1. anti-litharge copper monoiodide: r2SCAN+D3 average volume per atom 26.1 Å3/atom; vs expt.: CuI (F-43m): volume 29.08 Å³/atom (diffraction)
2. nickel(IV) oxide (NiO2) (space group Pnnm): DFT-PBE G 101 GPa, elastic modulus 259 GPa
3. lutetium copper telluride (LuCuTe2) (space group P3m1): vdW-DF-cx magnetization M 0.00 μB per atom
4. cobalt sulfide (Co5S4) (space group P-43m): DFT-r2SCAN average volume per atom 15.8 Å3/atom
5. marcasite-type RuP2 (space group Pnnm): DFT-HSE06 average volume per atom 14.3 Å3/atom; vs expt.: volume 14.42 Å³/atom (diffraction)
6. Sc2GeF8 (space group C2/m): r2SCAN+rVV10 G 26 GPa, elastic modulus 65 GPa
7. CaO2 (space group C2/c): DFT-HSE06 calculated direct band gap 5.84 eV
8. Ca-Mg-Ag compound Ca2MgAg (space group Fm-3m): DFT-r2SCAN calculated bandgap 0.00 eV
9. Mn2O(SO4) (space group I4_1/amd): r2SCAN+U energy advantage of parallel spin alignment over the best alternative arrangement -64 meV per magnetic atom
10. potassium copper sulfide (KCuS) (space group Cmcm): r2SCAN+rVV10 ρ 3.09 g/cc, decomposition energy ΔEd (compound minus competing phases) 36 meV atom⁻¹, cohesive energy per atom 3.53 eV atom⁻¹
11. Gd2CSe (space group R-3m): DFT-PBE magnetization M 0.00 μB per atom
12. sodium iron oxide (Na3Fe5O9) (space group P1): r2SCAN+U largest local moment 3.71 μ_B, saturation magnetisation μ_0M_s 0.00 T, energy advantage of parallel spin alignment over the best alternative arrangement -297 meV per magnetic atom
13. chromium tantalum oxide (Cr2TaO6) (space group P2_1): r2SCAN+U formation energy from the elements -2.60 eV atom⁻¹
14. sulfur(VI) oxide (SO3) (space group Pna2_1): r2SCAN+rVV10 average volume per atom 12.6 Å3/atom; vs expt.: SO3 (P21/c): volume 13.78 Å³/atom (diffraction)
15. ordered Hg0.5Cd0.5O (space group C2/m): r2SCANh formation energy from the elements -0.83 eV atom⁻¹
16. LuAlSe3 (space group Pnma): DFT-HSE06 calculated direct band gap 2.99 eV
17. Ba10Tb6O15I8 (space group P2/m): r2SCAN+rVV10 bulk modulus K 26 GPa
18. ZrIrSb (space group F-43m): DFT-r2SCAN magnetization M 0.00 μB per atom
19. Pd3Se2S4 (space group C2/c): DFT-r2SCAN (remark: the crystal is unstable) energy release (−ΔE) on reactive uptake of O2 3.12 eV per molecule
20. Rb2CuFeF6 (space group Fm-3m): DFT-r2SCAN largest local moment 3.90 μ_B, saturation magnetisation μ_0M_s 0.00 T, energy advantage of parallel spin alignment over the best alternative arrangement -9 meV per magnetic atom
21. rubidium manganese aluminum oxide (RbMn2AlO6) (space group Cmcm): r2SCAN+rVV10 formation energy from the elements -2.44 eV atom⁻¹
22. Ni-Zn compound Ni11Zn (space group C2/m): DFT-r2SCAN magnetization M 0.60 μB per atom
23. nickel titanium nitride (NiTi2N2) (space group I4/mmm): DFT-r2SCAN G 155.4 GPa, elastic modulus 388 GPa
24. lanthanum vanadium fluoride (LaVF7) (space group Pmmn): r2SCAN+rVV10 bulk modulus K 43 GPa